Calculations on MgCd2Te3 [Imm2] with DFT-r2SCAN yield a G_Hill of 13.92 GPa, a modulus of elasticity (Hill average) of 37.39 GPa, an isotropic Poisson ratio (VRH) of 0.343, a longitudinal wave velocity of the polycrystalline aggregate of 3.401 km s⁻¹ and an isotropic aggregate V_S of 1.662 km s⁻¹.

Calculations on Rn [P6_3/mmc] with rVV10 yield a G_Hill of 3.28 GPa, a modulus of elasticity (Hill average) of 8.48 GPa, an energy relative to fcc of -0.05 meV atom⁻¹ and an isotropic Poisson ratio (VRH) of 0.291.

With PET-OMAD-S (machine-learned potential), we obtain for SrMgGa4 [P6/mmm] a G_Hill of 25.31 GPa, a modulus of elasticity (Hill average) of 63.69 GPa, an elastic tensor component C11 of 78.95 GPa, an elastic tensor component C12 of 40.58 GPa, an elastic tensor component C13 of 20.55 GPa and an elastic tensor component C33 of 76.66 GPa.

With SevenNet-l3i5 (machine-learned potential), we obtain for FeCoNi [Amm2] a G_Hill of 71.53 GPa, a modulus of elasticity (Hill average) of 183.8 GPa, an isotropic Poisson ratio (VRH) of 0.285, a longitudinal wave velocity of the polycrystalline aggregate of 5.158 km s⁻¹, an isotropic aggregate V_S of 2.829 km s⁻¹ and a Debye characteristic temperature from elastic data of 425.6 K. Measurements on FeCoNi (alloy, Fm-3m) find a Poisson's ratio of 0.34 (isotropic average from single-crystal sound velocities). Measurements on FeCoNi (Fm-3m) find a shear modulus of 60 GPa (polycrystal). Measurements on FeCoNi (fcc, Fm-3m) find a Young's modulus of 162.3 GPa (tensile test).

Calculations on CdGaPSe [R3m] with vdW-DF2 yield a G_Hill of 23.89 GPa, a modulus of elasticity (Hill average) of 60.88 GPa, an elastic tensor component C11 of 76.12 GPa, an elastic tensor component C12 of 25.12 GPa, an elastic tensor component C13 of 25.89 GPa and an elastic tensor component C33 of 102.1 GPa.

Calculations on Li2NiIn [F-43m] (same cell size and shape as Li2PtIn) with PET-OMat-S (machine-learned potential) yield a G_Hill of 20.86 GPa, a modulus of elasticity (Hill average) of 52.66 GPa, an elastic tensor component C11 of 50.79 GPa, an elastic tensor component C12 of 29.96 GPa, an elastic tensor component C44 of 33.11 GPa and an isotropic Poisson ratio (VRH) of 0.262.

With PET-OMat-S (machine-learned potential), we obtain for K2ZrCu2S4 [C2/m] a G_Hill of 25.92 GPa, a modulus of elasticity (Hill average) of 65.43 GPa, an isotropic Poisson ratio (VRH) of 0.262, a longitudinal wave velocity of the polycrystalline aggregate of 4.644 km s⁻¹, an isotropic aggregate V_S of 2.636 km s⁻¹ and a Debye characteristic temperature from elastic data of 316.2 K.

With PET-OMat-S (machine-learned potential), we obtain for Gd2PtAl4Si2 [I4/mmm] a G_Hill of 55.96 GPa, a modulus of elasticity (Hill average) of 139.9 GPa, an elastic tensor component C11 of 164.9 GPa, an elastic tensor component C12 of 53.75 GPa, an elastic tensor component C13 of 53.58 GPa and an elastic tensor component C33 of 189.6 GPa.

With PET-OMat-S (machine-learned potential), we obtain for GdCu2Al3 [P6/mmm] a G_Hill of 63.82 GPa, a modulus of elasticity (Hill average) of 155.8 GPa, an elastic tensor component C11 of 162.6 GPa, an elastic tensor component C12 of 48.79 GPa, an elastic tensor component C13 of 56.38 GPa and an elastic tensor component C33 of 190.5 GPa.

Calculations on Co6Mn5Fe [C2/m] with MACE-MPA-0 (machine-learned potential) yield a G_Hill of 84.18 GPa, a modulus of elasticity (Hill average) of 192.0 GPa, an isotropic Poisson ratio (VRH) of 0.140, a longitudinal wave velocity of the polycrystalline aggregate of 4.837 km s⁻¹, an isotropic aggregate V_S of 3.129 km s⁻¹ and a Debye characteristic temperature from elastic data of 459.5 K.

Calculations on Cd2SeTe [Pmn2_1] with DFT-PBEsol yield a G_Hill of 14.57 GPa, a modulus of elasticity (Hill average) of 39.56 GPa, an isotropic Poisson ratio (VRH) of 0.357, a longitudinal wave velocity of the polycrystalline aggregate of 3.374 km s⁻¹ and an isotropic aggregate V_S of 1.591 km s⁻¹.

With SevenNet-l3i5 (machine-learned potential), we obtain for NbAlW2Ru4Co8 [I4mm] a G_Hill of 60.52 GPa, a modulus of elasticity (Hill average) of 167.2 GPa, an elastic tensor component C11 of 323.1 GPa, an elastic tensor component C12 of 133.7 GPa, an elastic tensor component C13 of 240.6 GPa and an elastic tensor component C33 of 323.2 GPa.

Calculations on Pb6SnO8 [Fm-3m] with N12 yield a G_Hill of 41.87 GPa, a modulus of elasticity (Hill average) of 108.6 GPa, an elastic tensor component C11 of 158.4 GPa, an elastic tensor component C12 of 54.60 GPa, an elastic tensor component C44 of 36.25 GPa and an isotropic Poisson ratio (VRH) of 0.297.

With DFT-PBEsol, we obtain for Pd2TeSe6 [P-31m] a G_Hill of 27.02 GPa, a modulus of elasticity (Hill average) of 72.28 GPa, an elastic tensor component C11 of 124.7 GPa, an elastic tensor component C12 of 56.44 GPa, an elastic tensor component C13 of 60.69 GPa and an elastic tensor component C33 of 79.88 GPa.

With SevenNet-0 (machine-learned potential), we obtain for Co7LiCu4 [Pmm2] a G_Hill of 48.67 GPa, a modulus of elasticity (Hill average) of 131.1 GPa, an isotropic Poisson ratio (VRH) of 0.346, a longitudinal wave velocity of the polycrystalline aggregate of 4.994 km s⁻¹, an isotropic aggregate V_S of 2.421 km s⁻¹ and a Debye characteristic temperature from elastic data of 361.8 K.

With PET-OMat-S (machine-learned potential), we obtain for Ca2Pd2InSn3 [Cm] a G_Hill of 22.16 GPa, a modulus of elasticity (Hill average) of 58.70 GPa, an isotropic Poisson ratio (VRH) of 0.324, a longitudinal wave velocity of the polycrystalline aggregate of 3.564 km s⁻¹, an isotropic aggregate V_S of 1.817 km s⁻¹ and a Debye characteristic temperature from elastic data of 211.2 K.

Calculations on Ag2P2O7 [C2/m] with MACE-MPA-0 (machine-learned potential) yield a G_Hill of 22.49 GPa, a modulus of elasticity (Hill average) of 57.65 GPa, an isotropic Poisson ratio (VRH) of 0.281, a longitudinal wave velocity of the polycrystalline aggregate of 4.158 km s⁻¹, an isotropic aggregate V_S of 2.293 km s⁻¹ and a Debye characteristic temperature from elastic data of 317.6 K.

With PET-OMAD-S (machine-learned potential), we obtain for Hf3TaAl2C2 [P-3m1] (P-3m1 order with 17% unlike pairs) a G_Hill of 94.20 GPa, a modulus of elasticity (Hill average) of 230.6 GPa, a maximum phonon frequency at Γ (simulation cell) of 631.1 cm⁻¹, a ΔE vs. P3m1 order of 0.462 meV atom⁻¹, an isotropic Poisson ratio (VRH) of 0.224 and a longitudinal wave velocity of the polycrystalline aggregate of 5.014 km s⁻¹.

With DFT-r2SCAN, we obtain for GaInAl2N4 [C2/m] (same cell size and shape as ScInAl2N4) a G_Hill of 120.6 GPa, a modulus of elasticity (Hill average) of 299.0 GPa, an isotropic Poisson ratio (VRH) of 0.239, a longitudinal wave velocity of the polycrystalline aggregate of 7.641 km s⁻¹ and an isotropic aggregate V_S of 4.472 km s⁻¹.

Calculations on Ba2CuO2Cl2 [I4/mmm] with MACE-MPA-0 (machine-learned potential) yield a G_Hill of 22.57 GPa, a modulus of elasticity (Hill average) of 56.09 GPa, an elastic tensor component C11 of 98.59 GPa, an elastic tensor component C12 of 47.41 GPa, an elastic tensor component C13 of 21.07 GPa and an elastic tensor component C33 of 28.66 GPa.

With PET-MAD-S 1.6+D3(BJ) (machine-learned potential), we obtain for Sc2H2IBr3 [P3m1] a G_Hill of 22.20 GPa, a modulus of elasticity (Hill average) of 54.95 GPa, an elastic tensor component C11 of 120.9 GPa, an elastic tensor component C12 of 32.47 GPa, an elastic tensor component C13 of 6.39 GPa and an elastic tensor component C33 of 38.71 GPa.

Calculations on BaPdNiAl5 [Imm2] with PET-OMat-S (machine-learned potential) yield a G_Hill of 40.75 GPa, a modulus of elasticity (Hill average) of 101.3 GPa, an isotropic Poisson ratio (VRH) of 0.243, a longitudinal wave velocity of the polycrystalline aggregate of 5.067 km s⁻¹, an isotropic aggregate V_S of 2.953 km s⁻¹ and a Debye characteristic temperature from elastic data of 362.8 K.

Calculations on Zr5S8 [R-3m] with MACE-MPA-0 (machine-learned potential) yield a G_Hill of 38.33 GPa, a modulus of elasticity (Hill average) of 96.37 GPa, an elastic tensor component C11 of 131.9 GPa, an elastic tensor component C12 of 40.09 GPa, an elastic tensor component C13 of 40.53 GPa and an elastic tensor component C33 of 95.54 GPa.

Calculations on HgS [R3m] (same cell size and shape as CdS) with DFT-PBEsol yield a G_Hill of 14.16 GPa, a modulus of elasticity (Hill average) of 39.72 GPa, an elastic tensor component C11 of 89.21 GPa, an elastic tensor component C12 of 61.91 GPa, an elastic tensor component C13 of 53.32 GPa and an elastic tensor component C33 of 98.53 GPa.